r2SCAN+U predicts that monoclinic Ba2CoSi2O7 (600 K) has a lattice thermal conductivity of 1.6 W/m·K, a lattice thermal conductivity without isotope scattering of 1.6 W/m·K, a phonon thermal conductivity κ_ph in grains of size 100 nm of 1.4 W/m·K, a phonon thermal diffusivity D_ph of 0.66 mm²/s, a C_V per unit volume of 2.49 MJ/(m³ K) and a heat-capacity-weighted anharmonic linewidth (% of frequency) of 5.7.
r2SCAN gives CaY2O4 (space group Pnma, #62) (300 K) a lattice thermal conductivity of 2.9 W/m·K, a lattice thermal conductivity without isotope scattering of 3.0 W/m·K, a phonon thermal conductivity κ_ph in grains of size 100 nm of 2.5 W/m·K, a phonon thermal diffusivity D_ph of 1.2 mm²/s, a C_V per unit volume of 2.49 MJ/(m³ K) and a heat-capacity-weighted anharmonic linewidth (% of frequency) of 3.8.
Experiment gives Bi2Te2Se (R-3m) a thermal conductivity of 1.26 W/(m K) (in the basal plane, 300 K, less the electrons' part, lattice part) and a thermal conductivity of 1.56 W/(m K) (total, zero Seebeck coefficient). r2SCAN+rVV10 gives tetradymite-type Bi2Te2Se (space group R-3m) (at 300 K) a lattice thermal conductivity along the a axis of 2.5 W/m·K, a κ_L,b of 2.5 W/m·K and a c-axis lattice thermal conductivity of 0.73 W/m·K.
r2SCAN+U gives NiTi2O5 (space group C2/c, #15) (600 K) a lattice thermal conductivity of 4.5 W/m·K, a lattice thermal conductivity without isotope scattering of 4.5 W/m·K, a phonon thermal conductivity κ_ph in grains of size 100 nm of 3.7 W/m·K, a phonon thermal diffusivity D_ph of 1.2 mm²/s, a C_V per unit volume of 3.64 MJ/(m³ K) and a heat-capacity-weighted anharmonic linewidth (% of frequency) of 5.3.
r2SCAN gives Sr3Al4O9 (space group P-1) (at 600 K) a lattice thermal conductivity of 1.9 W/m·K, a lattice thermal conductivity without isotope scattering of 1.9 W/m·K, a phonon thermal conductivity κ_ph in grains of size 100 nm of 1.6 W/m·K, a phonon thermal diffusivity D_ph of 0.73 mm²/s, a C_V per unit volume of 2.61 MJ/(m³ K) and a heat-capacity-weighted anharmonic linewidth (% of frequency) of 4.1.
r2SCAN gives BaCuP (space group P-6m2, #187) (300 K) a lattice thermal conductivity of 4.3 W/m·K, a lattice thermal conductivity without isotope scattering of 4.4 W/m·K, a phonon thermal conductivity κ_ph in grains of size 100 nm of 2.9 W/m·K, a phonon thermal diffusivity D_ph of 2.5 mm²/s, a C_V per unit volume of 1.70 MJ/(m³ K) and a heat-capacity-weighted anharmonic linewidth (% of frequency) of 2.7.
r2SCAN predicts that SrDy2O4 (space group Pnma, #62) (600 K) has a lattice thermal conductivity of 2.3 W/m·K, a lattice thermal conductivity without isotope scattering of 2.3 W/m·K, a phonon thermal conductivity κ_ph in grains of size 100 nm of 2.0 W/m·K, a phonon thermal diffusivity D_ph of 0.86 mm²/s, a C_V per unit volume of 2.71 MJ/(m³ K) and a heat-capacity-weighted anharmonic linewidth (% of frequency) of 6.1.
r2SCAN predicts that Al2(CN2)3 (space group R-3c) (at 300 K) has a lattice thermal conductivity of 14 W/m·K, a lattice thermal conductivity without isotope scattering of 14 W/m·K, a phonon thermal conductivity κ_ph in grains of size 100 nm of 11 W/m·K, a phonon thermal diffusivity D_ph of 6.3 mm²/s, a C_V per unit volume of 2.30 MJ/(m³ K) and a heat-capacity-weighted anharmonic linewidth (% of frequency) of 1.1.
r2SCAN+U gives Sr2CoO2Cl2 (space group I4/mmm, #139) (300 K) a lattice thermal conductivity along the a axis of 5.3 W/m·K, a κ_L,b of 5.3 W/m·K and a c-axis lattice thermal conductivity of 1.1 W/m·K.
r2SCAN predicts that ordered Ge0.125Si0.875O2 (space group P3_121, #152) (600 K) has a lattice thermal conductivity of 2.4 W/m·K, a lattice thermal conductivity without isotope scattering of 2.4 W/m·K, a phonon thermal conductivity κ_ph in grains of size 100 nm of 2.2 W/m·K, a phonon thermal diffusivity D_ph of 0.87 mm²/s, a C_V per unit volume of 2.73 MJ/(m³ K) and a heat-capacity-weighted anharmonic linewidth (% of frequency) of 4.3.
r2SCAN gives K3Ca2RuO6 (space group C2/m) (at 300 K) a lattice thermal conductivity along the a axis of 6.2 W/m·K, a κ_L,b of 5.2 W/m·K and a c-axis lattice thermal conductivity of 5.2 W/m·K.
r2SCAN predicts that AgZn2GaO4 (space group I-42m, #121) (300 K) has a lattice thermal conductivity along the a axis of 3.7 W/m·K, a κ_L,b of 3.7 W/m·K and a c-axis lattice thermal conductivity of 3.8 W/m·K.
r2SCAN gives cubic FeS2 (600 K) a lattice thermal conductivity of 20 W/m·K, a lattice thermal conductivity without isotope scattering of 20 W/m·K, a phonon thermal conductivity κ_ph in grains of size 100 nm of 15 W/m·K, a phonon thermal diffusivity D_ph of 6.6 mm²/s, a C_V per unit volume of 2.99 MJ/(m³ K) and a heat-capacity-weighted anharmonic linewidth (% of frequency) of 0.50.
r2SCAN gives SrCrO4 (space group I4_1/a, #88) (300 K) a lattice thermal conductivity along the a axis of 2.9 W/m·K, a κ_L,b of 2.9 W/m·K and a c-axis lattice thermal conductivity of 2.1 W/m·K.
r2SCAN predicts that ZnInCrS4 (space group Imma) (at 600 K) has a lattice thermal conductivity along the a axis of 4.3 W/m·K, a κ_L,b of 3.5 W/m·K and a c-axis lattice thermal conductivity of 3.7 W/m·K.
r2SCAN+U gives NaCrGe2O6 (space group C2/c) (at 300 K) a lattice thermal conductivity of 4.6 W/m·K, a lattice thermal conductivity without isotope scattering of 4.6 W/m·K, a phonon thermal conductivity κ_ph in grains of size 100 nm of 3.5 W/m·K, a phonon thermal diffusivity D_ph of 1.7 mm²/s, a C_V per unit volume of 2.65 MJ/(m³ K) and a heat-capacity-weighted anharmonic linewidth (% of frequency) of 2.3.
r2SCAN predicts that Ba2Y3Si2O8F5 (space group Pba2, #32) (300 K) has a lattice thermal conductivity of 1.5 W/m·K, a lattice thermal conductivity without isotope scattering of 1.5 W/m·K, a phonon thermal conductivity κ_ph in grains of size 100 nm of 1.3 W/m·K, a phonon thermal diffusivity D_ph of 0.67 mm²/s, a C_V per unit volume of 2.25 MJ/(m³ K) and a heat-capacity-weighted anharmonic linewidth (% of frequency) of 3.0.
r2SCAN+rVV10 gives Ga2AlSb3 (space group I-4m2) (at 300 K) a lattice thermal conductivity of 37 W/m·K, a lattice thermal conductivity without isotope scattering of 37 W/m·K, a phonon thermal conductivity κ_ph in grains of size 100 nm of 8.3 W/m·K, a phonon thermal diffusivity D_ph of 27 mm²/s, a C_V per unit volume of 1.35 MJ/(m³ K) and a heat-capacity-weighted anharmonic linewidth (% of frequency) of 0.46.
r2SCAN gives PbB4O7 (space group Pmn2_1, #31) (300 K) a lattice thermal conductivity of 9.2 W/m·K, a lattice thermal conductivity without isotope scattering of 9.4 W/m·K, a phonon thermal conductivity κ_ph in grains of size 100 nm of 6.7 W/m·K, a phonon thermal diffusivity D_ph of 3.6 mm²/s, a C_V per unit volume of 2.52 MJ/(m³ K) and a heat-capacity-weighted anharmonic linewidth (% of frequency) of 0.91.
r2SCAN+U predicts that Ni5O8 (space group R-3m, #166) (600 K) has a lattice thermal conductivity of 13 W/m·K, a lattice thermal conductivity without isotope scattering of 14 W/m·K, a phonon thermal conductivity κ_ph in grains of size 100 nm of 9.3 W/m·K, a phonon thermal diffusivity D_ph of 3.6 mm²/s, a C_V per unit volume of 3.66 MJ/(m³ K) and a heat-capacity-weighted anharmonic linewidth (% of frequency) of 1.5.
r2SCAN predicts that Li4Al3Si3O12Cl (space group P-43n, #218) (300 K) has a lattice thermal conductivity of 8.1 W/m·K, a lattice thermal conductivity without isotope scattering of 8.1 W/m·K, a phonon thermal conductivity κ_ph in grains of size 100 nm of 4.4 W/m·K, a phonon thermal diffusivity D_ph of 3.9 mm²/s, a C_V per unit volume of 2.09 MJ/(m³ K) and a heat-capacity-weighted anharmonic linewidth (% of frequency) of 1.8.
r2SCAN+rVV10 gives MgV2O2F8 (space group C2/m, #12) (300 K) a κ_L,b of 3.1 W/m·K.
r2SCAN+U+rVV10 predicts that NiAl2Cl8 (space group C2/c, #15) (300 K) has a lattice thermal conductivity along the a axis of 1.0 W/m·K, a κ_L,b of 0.54 W/m·K and a c-axis lattice thermal conductivity of 1.8 W/m·K.
r2SCAN+rVV10 gives SrIn2P2 (space group P63/mmc) (at 300 K) a lattice thermal conductivity of 7.8 W/m·K, a lattice thermal conductivity without isotope scattering of 7.8 W/m·K, a phonon thermal conductivity κ_ph in grains of size 100 nm of 4.2 W/m·K, a phonon thermal diffusivity D_ph of 5.3 mm²/s, a C_V per unit volume of 1.48 MJ/(m³ K) and a heat-capacity-weighted anharmonic linewidth (% of frequency) of 1.3.
r2SCAN+U gives 4H-Ba0.5Sr0.5MnO3 (600 K) a lattice thermal conductivity of 2.5 W/m·K, a lattice thermal conductivity without isotope scattering of 2.5 W/m·K, a phonon thermal conductivity κ_ph in grains of size 100 nm of 2.3 W/m·K, a phonon thermal diffusivity D_ph of 0.80 mm²/s, a C_V per unit volume of 3.16 MJ/(m³ K) and a heat-capacity-weighted anharmonic linewidth (% of frequency) of 4.5.
r2SCAN gives InAlO3 (space group R-3, #148) (300 K) a lattice thermal conductivity along the a axis of 13 W/m·K, a κ_L,b of 13 W/m·K and a c-axis lattice thermal conductivity of 14 W/m·K.
r2SCAN+U gives La2CoPtO6 (space group P2_1/c, #14) (300 K) a lattice thermal conductivity of 4.7 W/m·K, a lattice thermal conductivity without isotope scattering of 4.7 W/m·K, a phonon thermal conductivity κ_ph in grains of size 100 nm of 3.2 W/m·K, a phonon thermal diffusivity D_ph of 1.7 mm²/s, a C_V per unit volume of 2.68 MJ/(m³ K) and a heat-capacity-weighted anharmonic linewidth (% of frequency) of 2.4.
r2SCAN+rVV10 predicts that AlGeSe3 (space group P-31m, #162) (600 K) has a lattice thermal conductivity along the a axis of 4.3 W/m·K, a κ_L,b of 4.3 W/m·K and a c-axis lattice thermal conductivity of 0.81 W/m·K.
r2SCAN+U+rVV10 predicts that CrCl3 (space group C2/m) (at 300 K) has a lattice thermal conductivity along the a axis of 12 W/m·K, a κ_L,b of 11 W/m·K and a c-axis lattice thermal conductivity of 2.4 W/m·K.
r2SCAN+U gives SrCo6O11 (space group P6_3/mmc, #194) (600 K) a lattice thermal conductivity along the a axis of 6.7 W/m·K, a κ_L,b of 6.7 W/m·K and a c-axis lattice thermal conductivity of 4.6 W/m·K.
r2SCAN+U gives Mg2NiNb2O8 (space group C2/c, #15) (600 K) a lattice thermal conductivity along the a axis of 2.9 W/m·K, a κ_L,b of 3.1 W/m·K and a c-axis lattice thermal conductivity of 3.8 W/m·K.
r2SCAN+U gives β-CrAsO4 (300 K) a lattice thermal conductivity along the a axis of 17 W/m·K, a κ_L,b of 19 W/m·K and a c-axis lattice thermal conductivity of 17 W/m·K.